We ran HISS on the (010) facet of ordered Hf0.5Ti0.5Ni (P21/m) (9.9 Å slab) and found that its density of states within about 0.2 eV of the Fermi level is 0.512 states/eV per atom. We ran DFT-LDA on SrPdZn (Pnma) and found that its computed band gap is 0.00 eV. When Y2SiS (I41/amd) is calculated with DFT (PBEsol), the density of states within about 0.4 eV of the Fermi level is 0.271 states/eV per atom. We ran r2SCAN+D3(BJ)-ATM on ordered Mg0.8Zn0.2Cu (P4/mmm) and found that its density of states within about 0.4 eV of the Fermi level is 0.269 states/eV per atom. When La2Y2Sb3Bi (I4/mmm) is calculated with MACE-MPA-0 (machine-learned potential), the elastic Debye temperature is 226.6 K. We ran DFT (PBEsol) on the (100) facet of BaVAs2O8 (C2/m) (8.2 Å slab) and found that its electron affinity is 6.20 eV. We ran r2SCAN meta-GGA on a neutral gold vacancy defect in Heusler ScAu2Al (simulation box of 32 atoms) and found that its density of states within about 0.4 eV of the Fermi level is 0.428 states/eV per atom. When substitutional platinum on the hafnium site in cubic hafnium(IV) nitride (I-43d) (sublattice concentration 1/12) is calculated with HSE06 hybrid DFT, the computed widest gap near the Fermi level is 1.452 eV and the computed gap between filled and empty levels is 1.452 eV. As measured, undoped Hf3N4 (I-43d) has a band gap of 1.8 eV (at an unstated temperature, by x-ray absorption and emission). We ran PET-OMat-S (machine-learned potential) on a neutral gallium vacancy defect (4-fold site) in ordered CaIr2Ga1.5Al0.5 (P-4m2) (vs. pure elements, 30 atoms/cell) and found that its defect formation energy is 2.02 eV. We ran HISS on the (101) facet of CaNi2Cu4 (I4/mmm) (7.6 Å slab) and found that its computed band gap is 0.00 eV. When ordered ZrAuAl0.75Ga0.25 (P-43m) is calculated with DFT (PBEsol), the longitudinal speed of sound in a polycrystal is 4.790 km/s, the transverse speed of sound in a polycrystal is 2.517 km/s and the elastic Debye temperature is 307.1 K. When substitutional zirconium on the titanium site (site 2 of 2) in Ti3NbGe8 (C222) (sublattice concentration 1/6) is calculated with r2SCAN meta-GGA, the lattice constant a is 8.679 Å, the lattice constant b is 8.843 Å, the lattice constant c is 5.061 Å, the mean distance from the doped site to its 10 nearest neighbours is 2.849 Å and the change in volume per atom is 1.842 %. We ran DFT (PBEsol) on the (100) facet of ordered CuIn0.5Al0.5Se2 (I-42m) (8.5 Å slab) and found that its surface energy is 0.72 J/m2. When a neutral Hg vacancy (next to 4 Te) in Hg5SSeTe3 (Cm) (30-atom cell) is calculated with r2SCAN meta-GGA, the mean outward shift of the defect site's first shell of neighbours is -0.308 Å and the largest shift of a host atom is 0.331 Å. We ran HSE06 hybrid DFT on SrAlSi2 (P-3m1) and found that its energy of formation is -0.33 eV/atom. We ran DFT (PBEsol) on YScCu2Ga2 (P-3m1) (remark: without LO-TO splitting) and found that its top optical phonon is 243 cm-1. We ran DFT-LDA on substitutional indium on the bismuth site (site 1 of 2) in Ca8Bi5S (I-4) (sublattice concentration 1/10) and found that its substitution energy is 1.56 eV. We ran r2SCAN+SOC on the (001) facet of Ti2MoGe2Si4 (C222) (19.6 Å slab) and found that its surface energy is 2.10 J/m2. When Sc6S5 (C2/m) is calculated with SCAN+rVV10, the computed band gap is 0.00 eV. When substitutional bromine on the sulfur site (site 1 of 2) in a sheet of ZrTiSnS6 (sublattice concentration 1/24) is calculated with HSE06 hybrid DFT, the computed widest gap near the Fermi level is 1.068 eV and the largest spin moment on one atom is 0.212 μB. When neutral bismuth on the tellurium site (site 3 of 8) in Bi2Sb4SeTe8 (P3m1) (vs. pure elements, 45 atoms/cell) is calculated with DFT-LDA (remark: doubtful: it includes the strain energy of another functional's geometry), the defect formation energy is 1.07 eV. When YPb2SbO6 (C2/m) is calculated with r2SCAN+SOC, the computed widest gap near the Fermi level is 2.423 eV and the computed gap between filled and empty levels is 2.423 eV. We ran MVS on a neutral nitrogen vacancy defect (next to 2 Al, 1 Ga and 1 In) in InGa3Al2N6 (P31m) (simulation box of 36 atoms) and found that its net spin moment of the cell is 0.999 μB and its largest spin moment on one atom is 0.186 μB. We ran HSE06 hybrid DFT on the (010) facet of W2RuSe4 (P-1) (13.2 Å slab) and found that its electron affinity is 4.16 eV. We ran r2SCAN meta-GGA on Sc3InCr2O12 (Amm2) and found that its density is 4.253 g/cm³, its mean distance to the nearest neighbour is 1.867 Å, its lattice constant a is 5.499 Å, its lattice constant b is 5.477 Å, its lattice constant c is 14.15 Å and its mean distance from In to its 6 nearest neighbours is 2.181 Å. When gersdorffite (nickel arsenic sulfide) (P213) is calculated with DFT-LDA, the density of states within about 0.4 eV of the Fermi level is 0.508 states/eV per atom. When the (110) facet of Co2Pt2Cu (Imm2) (4.3 Å slab) is calculated with HISS, the computed band gap is 0.00 eV. When ordered In0.75Al0.25Sb (P-1) is calculated with DFT (PBEsol), the density of states within about 0.4 eV of the Fermi level is 0.549 states/eV per atom. When Ca2MgAsSb (Cmc21) is calculated with r2SCAN meta-GGA, the volume is 28.0 Å³/atom. When substitutional zirconium on the hafnium site in Hf2MnCo3 (P63/mmc) (sublattice concentration 1/12) is calculated with r2SCAN meta-GGA (remark: not the ground state), the lattice constant a is 4.989 Å, the lattice constant c is 7.838 Å, the mean distance from the doped site to its 16 nearest neighbours is 2.927 Å and the change in volume per atom is 0.240 %. When the (100) surface of Ba4BiI5 (Immm) (5.2 Å film) is calculated with MACE-MPA-0 (machine-learned potential), the surface energy is 0.23 J/m2. We ran r2SCAN+SOC on the (110) facet of B2 thorium monoselenide (5.1 Å slab) and found that its work function is 2.49 eV.